Computed values

## CaO2 (I4/mmm), at 12 GPa
HSE06 results
ΔV/V_0: -11.47 %

## beta-lutetium pyrosilicate, shear strain of +2.25% between the [001] and [010] directions
HSE06 results
computed VBM–CBM gap: 6.50 eV
experiment: unstrained Lu2Si2O7 (C2/m): optical gap = 7.15 eV (10 K, exciton peak in synchrotron VUV luminescence excitation)

## Rb2TeBr2Cl2I2 (C2/m, no. 12)
r2SCAN results
remark: doubtful
conduction-band effective mass: 0.58 m_e

## FeI4 (I-42m, no. 121)
OFR2 results
net magnetic moment μ: 0.80 Bohr magnetons per atom

## PbMgSe2 (Amm2), on the lattice of PbCdSe2
rev-vdW-DF2 results
hole effective mass (harmonic mean over directions): 0.174 m_e

## NaLiMoO4 (I-4, no. 82)
GW (G0W0@HSE06) results
computed VBM–CBM gap: 7.97 eV

## C22H18O2 (P-1)
HSE06+D3(BJ) results
computed VBM–CBM gap: 3.08 eV

## magnesium antimonate (P-31m, no. 162)
RPA@r2SCAN results
heat of formation: -1.91 eV/atom
experiment: MgSb2O6 (bystromite (tetragonal), P42/mnm): formation enthalpy = -1743 kJ/mol, or -2.007 eV/atom (powder, 298.15 K, high-temperature oxide melt solution calorimetry)